First-principles data

The neutral N interstitial (Nᵢ) in orthorhombic CrMo₂TiB₄ (Amm2, orthorhombic) (24-atom cell, μ_i = μ_i(pure element)) was studied in PET-OMat-S (machine-learned potential), where its formation energy equals 1.9 eV.

Within DFT-PBE, a neutral Bi vacancy defect (v_Bi) (next to 1 Ga and 3 In) in trigonal Bi₃Ga₂In (P3m1, trigonal) (24-atom supercell) is found to have a mean outward relaxation of the nearest neighbours around the defect of -0.378 angstrom and a maximum change in position of a host atom of 0.652 angstrom.

Within DFT-PBEsol, a neutral K vacancy defect (v_K) in orthorhombic KCl (muriate of potash) (Immm, orthorhombic) (biaxially strained by -1% in the (110) plane, supercell of 32 atoms, chlorine-rich) is found to have a formation energy of 1.3 eV.

Within DFT (LDA), tetragonal CrB (I41/amd) (remark: doubtful: it includes the strain energy of another functional's geometry) is found to have a ΔH_f of -0.6 eV/atom. When CrB (orthorhombic, Cmcm) is measured, the formation enthalpy is -75.4 kJ/mol.

Within PBE+D3(BJ), Cl substituting for Se in SiSe2 (C2/c) (1 in 24) is found to have a substitution energy of 0.8 eV.

The neutral N interstitial (Nᵢ) in trigonal NiCo₂Si₆ (P3̄m1, trigonal) (36-atom supercell) was studied in DFT-PBE, where its mean density of states in a window of roughly ±0.4 eV centred on E_F equals 0.225 states/eV per atom.

RbFeCl3 (P63/mmc) was studied in DFT-r2SCAN, where its maximum spin magnetic moment on a single atom equals 3.544 μB. Experimentally, it has an ordered moment of 2 μB (for Fe, 1.6 K, neutron powder diffraction).

Within DFT-PBEsol, MgZnRh4O8 (F-43m) is found to have a lattice parameter a of 8.519 angstrom.

Within DFT-r2SCAN, a neutral O interstitial in tetragonal ZrOS (P4/nmm) (24-atom cell, from the pure elements) is found to have a formation energy of -0.2 eV.

Within DFT-PBE, hexagonal V₂Ti₃Si₃ (P6₃/mcm, hexagonal) is found to have a mean density of states in a window of roughly ±0.4 eV centred on E_F of 0.679 states/eV per atom.

Pt at the Rh position (Pt_Rh) in cubic Rh₂Ca (Fd3̄m, cubic) (sublattice concentration 1/16) was studied in MACE-MPA-0 (machine-learned potential), where its substitution energy equals -1.0 eV.

Within MACE-MPA-0 (machine-learned potential), a neutral Sc vacancy defect (v_Sc) in tetragonal Sc₂PBr₃ (P4/mmm, tetragonal) (24-atom cell, μ_i = μ_i(pure element)) is found to have a formation energy of 3.6 eV.

monoclinic ordered Zr₀.₅Ti₀.₅Si (010) (P2₁/m, monoclinic) (film thickness 5.6 Å) was studied in DFT-PBEsol (remark: doubtful: it includes the strain energy of another functional's geometry), where its surface energy equals 2.0 J m-2.

A neutral Sn-on-Ge antisite (site 1 of 3) in SnGe (P3m1) (24-atom cell, Ge-rich) was studied in PET-OMat-S (machine-learned potential), where its formation energy equals -0.1 eV.

The neutral Cu interstitial (Cuᵢ) in monoclinic Mo₂WS₃Se₃ (Cm, monoclinic) (27-atom cell, μ_i = μ_i(pure element)) was studied in optB88-vdW (remark: doubtful: it includes the strain energy of another functional's geometry), where its formation energy equals 2.2 eV.

tetragonal Ni₂PdCo₂ (I4mm, tetragonal) was studied in MACE-MPA-0 (machine-learned potential), where its mean atomic volume equals 12 Å³/atom.

The (010) surface of TaWO4 (Cmmm) (10.7 Å film) was studied in DFT (LDA), where its mean density of states in a window of roughly ±0.2 eV centred on E_F equals 0.496 states/eV per atom.

Within PET-MAD-S 1.6 (machine-learned potential), a neutral Si vacancy defect (v_Si) (site 8 of 9) in trigonal Si₃C (P3m1, trigonal) (C-rich environment, 36 atoms per supercell) is found to have a formation energy of 0.0 eV.

Pb at the Mg position (Pb_Mg) in hexagonal WMg₂B₆ (P6/mmm, hexagonal) (sublattice concentration 1/8) was studied in DFT-PBEsol, where its mean density of states in a window of roughly ±0.4 eV centred on E_F equals 0.234 states/eV per atom.

Within DFT (LDA), tetragonal Al₄Co (001) (I4/m, tetragonal) (film thickness 5.7 Å) is found to have a vacuum work function of 4.6 eV.

Within LAK, high-temperature tetragonal niobium oxide phosphate is found to have a theoretical band-gap energy of 3.7 eV.

A neutral Se vacancy in a sheet of Ga2SeS (36-atom cell) was studied in DFT-HSE06 (remark: doubtful: the k-mesh, or the interpolation on it, may be too coarse), where its VBM depth below vacuum equals 6.2 eV.

L10 FeNi (110) (film thickness 8.7 Å) was studied in DFT-PBEsol, where its vacuum work function equals 4.7 eV.

A neutral Si vacancy defect (v_Si) (site 6 of 10) in triclinic PbSnSi₁₀Ge₁₂ (P1, triclinic) (24-atom supercell) was studied in DFT-r2SCAN, where its mean outward relaxation of the nearest neighbours around the defect equals -0.277 angstrom and its maximum change in position of a host atom equals 0.533 angstrom.